DFT results

r²SCAN predicts that Mo2Tm2C3 (space group C2/m) has a mean imaginary part of the interband dielectric function from 800 to 2500 nm of 27.
r²SCAN gives Ga5MnU (space group P4/mmm) a ħω_p of 3.46 eV, a √⟨v_F²⟩ of 4.67 ×10⁵ m/s, a ρλ of 20.5 ×10⁻¹⁶ Ω m², a lowest plasma frequency ω_p of 3.26 eV, a maximum Drude plasma frequency of 3.84 eV and a resistivity × MFP along the best axis of 16.9 ×10⁻¹⁶ Ω m².
r²SCAN+rVV10 shifted to the HSE06 gap gives C10H20N2O3 (space group P1) a photon energy at which the direct absorption coefficient reaches 1 μm⁻¹ of 6.56 eV, a theoretical E_onset − E_g of 0.03 eV, a photon energy at which the direct absorption coefficient reaches 10 μm⁻¹ of 6.66 eV, a direct optical absorption coefficient α at λ = 589 nm of 0.00 per μm and an ideal solar cell efficiency for a 0.5 μm thick absorber with direct absorption only of 0.0 %.
r²SCAN gives Y2ZrIn (space group P4/mmm) a DOS(E_F) of 0.66 per eV per atom.
r²SCAN+rVV10 gives RbBBr4 (space group Cmcm) a B–Br nearest-neighbor distance of 2.02 Å and a Rb–Br nearest-neighbor distance of 3.43 Å.
r²SCAN predicts that Sm3Li4Ge4 (space group Immm) has a DOS(E_F) of 0.23 per eV per atom.
r²SCAN+U predicts that CoLi3Na3F8 (space group C2/m) has an E above hull of 50 meV atom⁻¹ and a volumetric mass density of 3.06 g/cc.
r²SCAN predicts that CdBa3Si2O8 (space group P-3m1) has an electron effective mass in the ab plane of 0.44 m0 and an electron effective mass along the c axis of 0.56 m0.
r²SCAN+rVV10 predicts that InCe3K3Se8 (space group R-3m) has a DOS(E_F) of 0.95 per eV per atom.
r²SCAN gives Sc2SrO4 (space group Cmcm) a mean atoms-in-molecules (AIM) basin volume for Sr of 15.2 Å³, a mean atoms-in-molecules (AIM) basin volume for Sc of 8.5 Å³ and a mean atoms-in-molecules (AIM) basin volume for O of 13.9 Å³.
r²SCAN predicts that ordered Pd7Ga0.5Al0.5 (space group P4/mmm) has a mean imaginary part of the interband dielectric function from 800 to 2500 nm of 49.
r²SCAN gives Ga3Mn5 (space group Cmmm) a shear elastic modulus of 54.8 GPa, a tensile modulus of 133 GPa, a Poisson's coefficient ν of 0.21, a volumetric mass density of 7.10 g/cc, a B of 77.3 GPa and an elastic anisotropy index Aᵁ of 1.9.
r²SCAN gives Zn3Ni2 (space group R-3m) a width of the hyperbolic frequency range of 0.00 eV and a mean imaginary part of the interband dielectric function from 800 to 2500 nm of 36.
r²SCAN predicts that GaBa (space group Pnma) has a theoretical energy band gap of 0.00 eV.
r²SCAN predicts that Ga5Rh2Ba (space group Immm) has an imaginary dielectric function ε_2 (interband only) at 3 eV of 7.4 and an imaginary dielectric function ε_2 (interband only) at 5 eV of 7.5.
r²SCAN+rVV10 predicts that C5H4N2O4Zn (space group P2_1/c) has a theoretical energy band gap of 3.27 eV.
r²SCAN gives Sr2ZnIn3 (space group Cm) a shear elastic modulus of 28.8 GPa, a tensile modulus of 70.0 GPa, a Poisson's coefficient ν of 0.21, a volumetric mass density of 5.76 g/cc, a B of 40.6 GPa and an elastic anisotropy index Aᵁ of 0.22.
r²SCAN+rVV10 shifted to the HSE06 gap predicts that RbICl6 (space group C2/c) has a refractive index for 589 nm light polarised parallel to the b-axis of 2.47, a principal index of refraction at λ = 589 nm with vibration direction 30° from c of 2.50 and a 589 nm refractive index along an indicatrix axis inclined at 41° to a of 2.54.
r²SCAN predicts that Ga3Co4Ti (space group I4/mmm) has a magnetic moment per atom of 0.00 μB/atom.
r²SCAN predicts that spinel Sc2MnSe4 has a magnetic moment per atom of 0.00 μB/atom. When Sc2MnSe4 (Fd-3m) is measured, the saturation moment per atom is 0.6786 μB (single crystal, in a saturating field, 0.5 K, pulsed-field magnetization to 23 T).
r²SCAN+rVV10 gives AuCoTe4 (space group P2/m) (remark: metallic, and in good metals electrons carry most of the heat) a K/G of 1.32, a longitudinal wave speed c_L of 3.13 km s⁻¹, a speed of sound (transverse waves) of 1.92 km s⁻¹, an average sound speed v_avg of 2.12 km s⁻¹, a Debye characteristic temperature of 215 K and a theoretical minimum κ_L of 0.45 W m⁻¹ K⁻¹.
r²SCAN+rVV10 gives Ba2HoPaSb4 (space group P2/m) (remark: 4f levels left out) a theoretical energy band gap of 0.24 eV.
r²SCAN predicts that Y8SiP3Se4 (space group R-3m) has a shear elastic modulus of 55.3 GPa, a tensile modulus of 135 GPa, a Poisson's coefficient ν of 0.23, a volumetric mass density of 5.01 g/cc, a B of 82.2 GPa and an elastic anisotropy index Aᵁ of 0.58.
r²SCAN predicts that Ga4Pd3La2Si (space group P-4m2) has a ⟨q_Bader⟩(La) of 1.58 e, a ⟨q_Bader⟩(Pd) of -1.01 e, a ⟨q_Bader⟩(Ga) of 0.09 e and a ⟨q_Bader⟩(Si) of -0.48 e.